Calculated properties

| formula | system | method | r²SCAN+U Boltzmann transport lattice thermal conductivity κ_lat along [001] at 300 K [W/(m·K)] | observed |
|---|---|---|---|---|
| WBaO4-II | temperature: 300 | r²SCAN+U | 1.24 | WBaO4 (I41/a): thermal conductivity 2.26 W/(m K) (along c, at 323 K, by the laser flash method, on a single crystal) |